Computed values

Calculations on Dy2O2Te (I4/mmm) with r2SCAN yield an E_f of -3.29 eV/atom.
With an independent-particle absorption spectrum (r2SCAN, shifted to HSE06's gap), we obtain for Na12Ti2SiS12 (P-421c) (gap: HSE06, wavelength: 589, thickness: 500) a calculated blueshift of the optical absorption onset from the electronic band gap of 0.00 eV, a RI at 589 nm of 2.13 and a birefringence at 589 nm of 0.052.
Calculations on BiTi2NCl2 (P2/m) with optB86b-vdW yield a ρ of 5.38 g/cm3 and a density of states at the Fermi level of 0.372 per eV per atom.
Calculations on Mg3ScPS3 (P4/mmm) with HSE06 yield a net spin moment of 0.00 μ_B/atom.
With r2SCAN, we obtain for beta-Ag3VO4 an E_f of -1.23 eV/atom.
With BEEF-vdW, we obtain for AlPS (Pnma) an E_f of -0.68 eV/atom.
With r2SCAN+rVV10, we obtain for RhReAs2Te2 (P-1) a calculated smallest valence-to-conduction band separation at the same k-point of 0.17 eV.
With vdW-DF3-opt2, we obtain for Ta2SeS5 (P21/m) a net spin moment of 0.00 μ_B/atom.
With HSE06, we obtain for BN (R3m) a calculated smallest valence-to-conduction band separation at the same k-point of 6.12 eV, a ρ of 1.89 g/cm3 and a signed distance to the hull of all other phases (positive above) of -1208 meV atom⁻¹. Measurements on BN (cubic (β), F-43m) find a density of 3480 kg/m³. Measurements on BN (hexagonal (h-BN), P63/mmc) find a smallest direct gap of 6.4 eV (film, 300 K, photocurrent spectroscopy).
Calculations on Tl6PdO3 (thallium palladium oxide) (P-31m) with HSE06 yield a ρ of 10.26 g/cm3.
With r2SCAN+rVV10, we obtain for Rb2ZrSF4 (Immm) a calculated band gap Eg of 3.64 eV.
Calculations on SbI3 (R-3c) with r2SCAN+rVV10 yield a volume per atom of 40.0 Å^3/atom. Measurements on SbI3 (R-3) find a volume of 42.20 Å³/atom (diffraction).
With HSE06, we obtain for Al2SnO(BO3)2 (R-3) a calculated band gap Eg of 5.07 eV.
With r2SCAN, we obtain for CaPrNi2O6 (calcium praseodymium nickel oxide) (R32) an E_f of -2.15 eV/atom.
Calculations on K3AsI (P63/mmc) with r2SCAN+rVV10 yield an E_f of -0.76 eV/atom.
With r2SCAN+rVV10, we obtain for Y2O2(O2) (P-3m1) a ρ of 4.96 g/cm3, a signed distance to the hull of all other phases (positive above) of 133 meV atom⁻¹ and a cohesive energy Ec of 6.51 eV/atom.
With r2SCAN, we obtain for Li2TiP2 (lithium titanium phosphide) (I-42d) a clamped-ion dielectric permittivity ε(∞) of 10.09.
Calculations on Sr6GaGe (strontium gallium germanide) (Pmm2) with r2SCAN yield a ρ of 3.12 g/cm3, a signed distance to the hull of all other phases (positive above) of 147 meV atom⁻¹ and a density of states at the Fermi level of 0.90 per eV per atom.
Calculations on half-Heusler ZrNiSn (F-43m) (element: Sn) with PBEsol, harmonic yield a lowest Γ-point optical phonon frequency (PBEsol, negative if imaginary) of 199 cm⁻¹, a PBEsol wavenumber of the highest mode at q = 0 with no LO-TO correction of 231 cm⁻¹, a lowest phonon frequency at cell-doubling q-points (PBEsol, negative if imaginary) of 99 cm⁻¹, a GGA-PBEsol frequency of the leading phonon instability (negative, 0 if absent) of 0 cm⁻¹, a highest phonon frequency calculated with PBEsol of 257 cm⁻¹ and an average phonon frequency (PBEsol) of 177 cm⁻¹.
With r2SCAN+rVV10, averaged at 300 K, we obtain for NaCaIBr2 (P-1) a direction-averaged hole mass of 2.05 m₀.
With PBEsol, Reuss's bound at 300 K, we obtain for LaPdGe2 (lanthanum palladium germanide) (Cmcm) a PBEsol-calculated K_Reuss at room temperature of 95 GPa.
Calculations on Li3V2(PO4)3 (R-3) with r2SCAN+U yield a max. atomic moment of 1.57 μB and a saturation magnetic polarisation Js of 0.21 T.
Calculations on intermetallic YMg2Cd (F-43m) with phonons alone in r2SCAN, at 300 K yield an electron MFP at room temperature from r²SCAN of 11.6 nm.
Calculations on Sc4Ir7Si6 (Im-3m) with r2SCAN yield a volume per atom of 15.2 Å^3/atom.
With r2SCAN, we obtain for PtZnSi (platinum zinc silicide) (Pnma) a volume per atom of 16.2 Å^3/atom.
Calculations on KGaSe2 (potassium gallium selenide) (I4/mcm) with r2SCAN+rVV10 yield a volume per atom of 25.6 Å^3/atom.
Calculations on Bi2O3 (P-3m1) with r2SCAN yield a volume per atom of 15.4 Å^3/atom. Measurements on Bi2O3 (P-421c) find a volume of 16.91 Å³/atom (diffraction).
Calculations on CsPO2S (P21/c) with HSE06 yield a calculated band gap Eg of 5.62 eV.
Calculations on Zr3PSBr3 (P3m1) with r2SCAN+rVV10 (remark: the magnetic order is undecided) yield a max. atomic moment of 0.48 μB, a saturation magnetic polarisation Js of 0.06 T, a magnitude of the spin polarization at the Fermi level of 18 % and an energy gain of the FM state over the most stable alternative spin configuration of 0.0 meV per magnetic atom.
Calculations on Hf3GeO8 (I-42m) with r2SCAN yield an electronic dielectric permittivity εel (r2SCAN meta-GGA) of 4.52.
With PBEsol, we obtain for tetragonal NiZn a phonon contribution to the resistivity at room temperature along the best-conducting axis of 2.43 micro-ohm cm, a resistivity anisotropy ρ_max/ρ_min of 2.00, a phonon contribution to the electrical resistivity at 77 K (Ziman formula) of 0.56 micro-ohm cm, a phonon-limited TCR at room temperature of 0.36 % per K, an electron momentum relaxation time at room temperature (Drude model) of 32.7 fs and a plasma frequency (PBEsol) of 6.41 eV.
Calculations on FeAs2P2 (C2221) with r2SCAN (remark: without LO-TO splitting) yield an ω_max(Γ) of 444 cm⁻¹.